| Formula | Symmetry | System | lab value | Functional | Remark | V/N [Å3/atom] |
|---|---|---|---|---|---|---|
| BeHgS2 | Cm | - | - | r2SCAN meta-GGA | - | 19.3 |
| pyrite-type TiO2 | Pa-3 | - | TiO2 (P42/mnm): volume = 10.39 Å³/atom (diffraction) | PET-MAD-S 1.6 (machine-learned potential) | - | 9.5 |
| Hg2SeS | P-4m2 | - | - | Stillinger-Weber (force field) | - | 26.6 |
| Ta2Hf2CN2 | Imm2 | - | - | r2SCAN meta-GGA | - | 12.7 |
| SnAu | P-6m2 | - | SnAu (P63/mmc): volume = 22.35 Å³/atom (diffraction) | r2SCAN meta-GGA | - | 24.2 |
| RbY2TlS4 | P-6m2 | - | - | BEEF-vdW | - | 27.5 |
| AlBAs2 | P-4m2 | (001) in-plane biaxial strain of -0.5% | - | TM | - | 17.7 |
| In2Ba3O5Se | P4/mmm | - | - | HSE12s | - | 18.7 |
| Sr2AuCuAs2 | P-6m2 | - | - | r2SCAN meta-GGA | - | 23.7 |
| ScCsS2O8 | P-3m1 | - | - | r2SCAN meta-GGA | - | 17.1 |
| MoHfS3Te | P3m1 | external pressure of 1 GPa | - | HSE06+D3(BJ) | - | 19.3 |
| SnNi2Sb | P-6m2 | (0001) in-plane biaxial strain of +1.2% | - | LAK | - | 18.2 |
| NaCl-type InTe | - | -1% strain applied along the [111] axis | unstrained InTe (Fm-3m): volume = 29.22 Å³/atom (diffraction) | MS2 | - | 29.1 |
| AlCuSTe | I212121 | - | - | DFT (PBEsol) | - | 22.2 |
| AgNaF6 | R-3 | - | - | r2SCAN meta-GGA | doubtful: two programs disagree under PBEsol | 13.9 |
| Be3ZnTe4 | P-43m | - | - | PET-OMAD-S+D3(BJ) (machine-learned potential) | - | 22.7 |
| SnTiS4 | P3m1 | (0001) in-plane biaxial strain of -1% | - | rVV10 | - | 21.6 |
| Sn2Si2CGe3 | Cm | - | - | HSE06 hybrid DFT | - | 21.4 |
| Tl4Hg3CdCl4 | I-42m | - | - | HSE12 | - | 31.5 |
| Rh3P3I4Cl2 | Cm | - | - | DFT-LDA | - | 22.8 |
| WCo2Si2 | Fmmm | - | - | r2SCAN meta-GGA | - | 12.1 |
| CaYSn2 | P4/mmm | - | - | r²SCAN-L | - | 27.2 |
| Ni3InSn2 | P6/mmm | +3% biaxial strain in the (0001) plane | - | DFT (PBEsol) | - | 17.5 |
| beta-Sn | - | (100) in-plane biaxial strain of -1.2% | unstrained Sn (I41/amd): volume = 27.05 Å³/atom (diffraction) | r²SCAN+D3(BJ)-ATM | - | 26.8 |